First-principles data

Within DFT (LDA), CuZn3O4 (space group C2/m) is found to have a lattice parameter a of 9.849 Å, a cell parameter along the b axis of 2.895 Å, a c lattice constant of 5.314 Å, a crystal density of 7.128 g/cm3, an avg. NN distance rNN of 2.009 Å and a conventional unit-cell parameter β of 95.49 degrees. Within AM05, Pb2ZrTiO6 (space group P4/mmm) is found to have an effective mass of electrons of 0.75 m_e. Co₆ZnGeC₂ (space group P4/mmm, #123) ((001) biaxial strain, ε = +1.6%) was studied in DFT (LDA) (remark: doubtful), where its DOS within ~0.2 eV of EF equals 0.584 states/eV per atom. YInN₂ (space group R-3m, #166) was studied in DFT-PBE, where its ΔEf equals -0.91 eV per atom. Within DFT-PBEsol, Ti₂GeO₆ (space group C2, #5) is found to have a bulk modulus B0 of 9 GPa. As measured, unstrained KNiP3O9 (R3) has a volume of 14.58 Å³/atom (diffraction). Within CHGNet 0.3.0 (machine-learned potential), KNiP₃O₉ (space group R3, #146) ((11-20) biaxial strain, ε = -1.5%) is found to have a mean atomic volume of 14.9 Å3/atom. Within DFT-PBE, PbCdTe₂ (space group P3m1, #156) is found to have a computed band gap Eg of 0.86 eV. Zr₂Ti₂NbN₅ (space group Immm, #71) ((100) biaxial strain, ε = -1.5%) was studied in DFT (r2SCAN), where its lattice parameter a equals 3.164 Å, its cell parameter along the b axis equals 4.375 Å, its c lattice constant equals 15.39 Å, its crystal density equals 6.876 g/cm3, its avg. NN distance rNN equals 2.177 Å and its minimum first-shell distance around Zr equals 2.188 Å.